When ordered Ta0.25Nb0.75P in C2 (+3% isotropic strain within the (010) plane) is calculated with DFT (PBEsol), the theoretical bandgap is 0.0 eV.

When Ni3In2S2 shandite is calculated with PET-OMat-S (machine-learned potential), the ΔEf is -0.4 eV atom⁻¹.

When LaCuAl3 in I4mm is calculated with DFT-LDA, the density of states N(E) averaged over approximately EF ± 0.2 eV is 0.291 states/eV per atom.

We ran DFT-LDA on Fe3CoB4 in C2221 and found that its density of states N(E) averaged over approximately EF ± 0.4 eV is 0.702 states/eV per atom, its spin polarization P close to the Fermi level is -59.87 % and its max. atomic spin moment ms is 1.535 μB.

When ordered In0.5Ga0.5S in P-6m2 is calculated with DFT-LDA, the ΔEf is -0.6 eV atom⁻¹.

When MoSn3S8 in R-3m is calculated with DFT (PBE), the ΔEf is -0.4 eV atom⁻¹.

When an atomically thin sheet of ZnGa2S4 is calculated with DFT (PBE), the electron affinity is 4.3 eV.

When CoPd2Ni in P4/mmm (+3% isotropic strain within the (110) plane) is calculated with MACE-MPA-0 (machine-learned potential), the mean atomic volume is 14 Å³ per atom.

When high quartz (SiO2) is calculated with DFT (PBEsol), the ΔE relative to Cc is 6.93 meV atom⁻¹.

We ran BLYP on MnSnCl6 in R3 and found that its net spin moment is 0.6 μ_B/atom.

When Ti2WN3 in I4/mmm is calculated with PET-OMAD-S (machine-learned potential), the frequency of the lowest Γ-point optical mode (negative values denote imaginary frequencies) is -54.96 cm⁻¹.

We ran PET-OMAD-S+D3(BJ) (machine-learned potential) on ordered Ge0.5Si0.5C in P-6m2 (uniaxial [0001] strain of -0.5%) and found that its mean atomic volume is 14 Å³ per atom.

We ran GFN1-xTB (tight binding) on In2BAlAs4 in P3m1 and found that its frequency of the lowest Γ-point optical mode (negative values denote imaginary frequencies) is -36.23 cm⁻¹.

We ran DFT (PBE) on BiRu2AlO6 in R3 and found that its ΔEf is -1.2 eV atom⁻¹.

We ran r2SCAN meta-GGA on ordered Sn0.5Ge0.125Si0.375 in Pmm2 (+2.4% biaxial strain parallel to (010), zero out-of-plane strain) and found that its avg. NN distance rNN is 2.612 Å, its shortest center-to-vertex distance in the Sn coordination polyhedron is 2.631 Å and its distance from Sn to its farthest first-shell neighbor is 2.824 Å.

When an atomically thin sheet of Sn3Se5S (in-plane strain: +2%, biaxial) is calculated with LAK (remark: doubtful), the electron affinity is 5.3 eV.

When ScIn2AlO6 in R3 (in the ScGa2AlO6 lattice) is calculated with r2SCAN meta-GGA (remark: doubtful), the harmonic mean of the directional hole effective masses is 1.284 m_0.

When Ti3Ag in Pm-3m (+2% biaxial strain parallel to (001), zero out-of-plane strain) is calculated with PET-OMat-S (machine-learned potential), the total energy per atom referenced to zero strain is 7.410 meV atom⁻¹ and the average in-plane normal stress (+ tensile, − compressive) is 3.543 GPa.

When zinc-blende ZnS in F-43m (+3% [110]/[001] shear strain) is calculated with GW (G₀W₀@LDA), the theoretical bandgap is 3.3 eV. When unstrained ZnS (sphalerite, F-43m) is measured, the band gap is 3.6 eV.

We ran PBEsol0 on ordered W0.5Mo0.5S2 in P-6m2 (at a pressure of 6 GPa) and found that its theoretical bandgap is 1.6 eV. As measured, W0.5Mo0.5S2 (alloy, P63/mmc) at ambient pressure has a band gap of 1.4 eV (photoluminescence at ambient conditions).

We ran PBE+D3(BJ) on 1T-NbSe2 (-1% isotropic strain within the (0001) plane) and found that its unit cell dimension a is 3.390 Å, its c-axis lattice parameter is 6.136 Å, its ρ is 6.822 g/cm3, its avg. NN distance rNN is 2.591 Å, its shortest center-to-vertex distance in the Se coordination polyhedron is 2.591 Å and its distance from Se to its farthest first-shell neighbor is 2.591 Å. Experimentally, unstrained NbSe2 (1T, P-3m1) has a = 3.53, c = 6.29 Å. Experimentally, unstrained NbSe2 (2H, P63/mmc) has a density of 6.3 g/cm³.

We ran SevenNet-0 (machine-learned potential) on TiHf2NbO8 in Pmmm and found that its frequency of the lowest Γ-point optical mode (negative values denote imaginary frequencies) is -115.0 cm⁻¹.

When Na3V6N11 in P4bm (+1.2% isotropic strain within the (100) plane) is calculated with r2SCAN meta-GGA, the c-axis lattice parameter is 5.158 Å, the ρ is 3.117 g/cm3, the avg. NN distance rNN is 1.905 Å, the shortest center-to-vertex distance in the N coordination polyhedron is 1.757 Å, the distance from N to its farthest first-shell neighbor is 1.870 Å and the strain along the (100) plane normal is -1.009 %.

When AlNbO4 in P-4m2 (at a pressure of 10 GPa) is calculated with DFT (PBEsol) (remark: doubtful), the electron effective mass is 0.69 m_0.

When an atomically thin sheet of GaS is calculated with DFT (PBE), the theoretical bandgap is 2.6 eV.

When In2AgCuCl8 in P-4 is calculated with SevenNet-l3i5 (machine-learned potential) (remark: doubtful: it relaxed to a cell whose proportions differ from the given one's by over 8%), the bulk modulus is 6 GPa.

We ran Stillinger-Weber (force field) on ordered Hg0.5Zn0.5S in Cm and found that its mean atomic volume is 22 Å³ per atom.

We ran SevenNet-l3i5 (machine-learned potential) on ordered HgSe0.75Te0.25 in P3m1 and found that its bulk modulus is 39 GPa.

When NaC in I41/acd (+0.75% biaxial strain in the (001) plane) is calculated with PET-OMAD-S (machine-learned potential), the total energy per atom referenced to zero strain is 0.388 meV atom⁻¹ and the average in-plane normal stress (+ tensile, − compressive) is 0.471 GPa.

When Hf4MoTa5Si6 in P3 is calculated with DFT (PBEsol) (remark: doubtful: the average over energy may be far from the value at the Fermi level itself, and can even change the other way), the density of states N(E) averaged over approximately EF ± 0.4 eV is 0.662 states/eV per atom.

We ran PET-OMAD-S (machine-learned potential) on BaTaO3 in Pm-3m (+1.5% isotropic strain within the (111) plane) and found that its frequency of the lowest Γ-point optical mode (negative values denote imaginary frequencies) is 98.75 cm⁻¹.

We ran revTPSS on TiCu in Amm2 (uniaxial [100] strain of -3%) and found that its theoretical bandgap is 0.0 eV.